Rh5Pt2 [I4/mmm]
functional: r2SCAN
calculated band gap: 0.0 eV

ZnCrSnF6 [Cc]
functional: HSE06
calculated band gap: 3.9 eV

Cu2O [Imma]
functional: HSE06
calculated band gap: 0.8 eV
measured: Cu2O (cuprite, Pn-3m): band gap 2.17 eV (single crystal, 1.2 K, optical absorption)

La4FeRu3As4O4 [P-42m]
functional: HSE06
calculated band gap: 0.0 eV

TlAtO3 [R3m]
functional: HSE06
calculated band gap: 2.5 eV

Co2CuGe2 [Pmma]
functional: r2SCAN
calculated band gap: 0.0 eV

Ag4TeF10 [I4/m]
functional: HSE06
calculated band gap: 0.4 eV

CsAu2F7 [C2/c]
functional: HSE06
calculated band gap: 4.0 eV